formula  space group  case  functional  remark  electron affinity (EA) [eV]  experiment
Ga4TeS3  -  freestanding sheet  DFT (r2SCAN)  doubtful  4.0  -
AsP  C2, No. 5  freestanding sheet, 3 layers  PBE+D3  -  4.2  -
GaTe  -  Bi substituting for Te in a sheet, 1 in 18  hybrid DFT (HSE06)  -  5.1  -
CdZn4SSe4(1 0 0)  Imm2, No. 44  6.0 Å film  RPBE  -  3.5  -
Sc3InN4  P4/mmm  (110) surface, 9.0 Å film  DFT-PBEsol  -  3.0  -
CdSnSb2(11-20)  R3m, No. 160  4.6 Å film  DFT (r2SCAN)  -  4.2  -
ZnGeN2  R3m  (11-20) surface, 9.7 Å film  r2SCANh  -  4.8  -
Na2BrCl  P4/mmm  (110) surface, 5.8 Å film  PBE0@PBE  -  1.3  -
InAlSe2  -  freestanding sheet  DFT-PBE  doubtful  3.7  -
AlPO4(0 0 1)  P21, No. 4  9.0 Å film  DFT-PBE  -  4.0  -
ThTe3  P21/m, No. 11  freestanding sheet, 1 layer  r2SCAN+D3(BJ)  -  4.7  -
wurtzite CdTe(10-10)  P63mc, No. 186  11.9 Å film  WC  -  4.0  CdTe (F-43m): electron affinity = 4.28 eV